Task: estimate the hybrid DFT (HSE06) result for tetragonal VW₂Ta₃ (space group No. 123) (remark: doubtful: it includes the strain energy of another functional's geometry).
Answer: energy of formation -0.05 eV/atom

Q: What does hybrid DFT (HSE06) give for rhombohedral Ga₄C₃ (space group No. 166) (under biaxial strain of +1.6% in the (0001) plane, other dimensions fixed)?
A: The lowest optical phonon at the zone centre (negative if imaginary) is 97.25 cm⁻¹.

Q: What does PET-OMat-S (machine-learned potential) give for rhombohedral SnFeF₆ (space group No. 148)?
A: The lowest optical phonon at the zone centre (negative if imaginary) is 79.67 cm⁻¹.

Task: estimate the PET-MAD-S 1.6 (machine-learned potential) result for tetragonal CuGeP₂ (space group No. 122).
Answer: lowest optical phonon at the zone centre (negative if imaginary) 107.0 cm⁻¹

Q: What does DFT (PBEsol) give for trigonal Al₂InP₂As (space group No. 156)?
A: The volume is 22.8 Å³/atom.

Task: estimate the DFT (PBEsol) result for tetragonal CuFr₂Br₅ (space group No. 123).
Answer: bulk modulus 12 GPa

Task: estimate the WC result for hexagonal BeKSb (space group No. 194).
Answer: theoretical smallest direct gap 1.123 eV

Q: What does DFT (PBEsol) give for hexagonal AgNaS (space group No. 194)?
A: The elastic constant C44 is 13.21 GPa, the Poisson's ratio (Hill average) is 0.349, the longitudinal speed of sound in a polycrystal is 3.628 km/s, the transverse speed of sound in a polycrystal is 1.747 km/s and the elastic Debye temperature is 215.5 K.

Q: What does DFT (PBEsol) give for monoclinic Mn₃Ti₅Ge₄ (space group No. 12) (remark: doubtful: the cell and its end members may not have kept one structure)?
A: The energy of mixing from Mn2Ge and Ti2Ge in the I4/mmm structure is -135.3 meV/atom.

Task: estimate the DFT (PBEsol) result for trigonal Zn₂Cd₃MgSe₆ (space group No. 156).
Answer: energy of formation -0.69 eV/atom

Task: estimate the optPBE-vdW result for trigonal Ga₂Mn₃VC₂ (space group No. 156).
Answer: density of states within about 0.2 eV of the Fermi level 0.666 states/eV per atom, spin polarisation near the Fermi level -5.91 % and largest spin moment on one atom 2.181 μB

As measured, unstrained Nb2O5 (amorphous) has a band gap of 3.4 eV.
Task: estimate the r²SCAN+rVV10 result for monoclinic niobium pentoxide (space group No. 12) (+1.6% [100] uniaxial strain) (remark: doubtful: it relaxed to a cell whose proportions differ from the given one's by over 8%).
Answer: theoretical band gap 2.90 eV

Task: estimate the DFT (PBEsol) result for orthorhombic Sn₃CoMn₂ (space group No. 65).
Answer: bulk modulus 124 GPa

Task: estimate the mBEEF result for LaCuPdIn (space group R3m) (on the lattice of LaPtPdIn).
Answer: density of states within about 0.2 eV of the Fermi level 0.681 states/eV per atom and mean Fermi velocity 4.533 10⁵ m/s

Q: What does DFT (PBEsol) give for CaMgYWO6 (space group Cm)?
A: The elastic Debye temperature is 486.4 K.

Q: What does HLE17 give for NaBaSrO6I (space group F-43m)?
A: The mean electron mass is 0.63 m_e.

Q: What does AK13 give for cubic BiAlBa₂O₆ (space group No. 225) (remark: doubtful)?
A: The mean electronic relative permittivity is 5.075 and the long-wavelength refractive index (mean over directions) is 2.253.

Experiment gives unstrained Ba2IrO4 (K2NiF4-type layered perovskite, tetragonal, I4/mmm) a = 4.03, c = 13.333 Å.
Q: What does DFT (r2SCAN) give for Ba2IrO4 (space group I4/mmm) (-1.5% uniaxial strain along [110])?
A: The lattice constant a is 3.994 Å, the lattice constant c is 13.39 Å, the density is 8.254 g/cm³, the mean distance to the nearest neighbour is 2.213 Å, the shortest distance from Ba to its first shell of neighbours is 2.688 Å and the longest distance from Ba to its first shell of neighbours is 2.857 Å.

Q: What does DFT (r2SCAN) give for LaYGaGe (space group Amm2)?
A: The volume is 25.5 Å³/atom.

Task: estimate the DFT (PBEsol) result for ThCr2Si2-type Ir₂GdSi₂ (under biaxial strain of +2% in the (001) plane, other dimensions fixed).
Answer: mean distance to the nearest neighbour 2.567 Å, shortest distance from Si to its first shell of neighbours 2.417 Å and longest distance from Si to its first shell of neighbours 2.460 Å

Q: What does DFT (PBEsol) give for orthorhombic CrNb₅ (space group No. 65) (ε_biax = -2.4% in the (010) plane) (remark: without LO-TO splitting)?
A: The top optical phonon is 253 cm-1.

Q: What does DFT (r2SCAN) give for Cd2HgZnSe4 (space group Cm)?
A: The hole mass (harmonic mean over directions) is 0.182 m_e.

Q: What does DFT-LDA give for tetragonal BeLiSb (space group No. 129)?
A: The density of states within about 0.2 eV of the Fermi level is 0.269 states/eV per atom.

Task: estimate the r²SCAN+D3(BJ) result for rhombohedral Li₆SrF₈ (space group No. 148) (remark: doubtful: it includes the strain energy of another functional's geometry).
Answer: energy of formation -3.33 eV/atom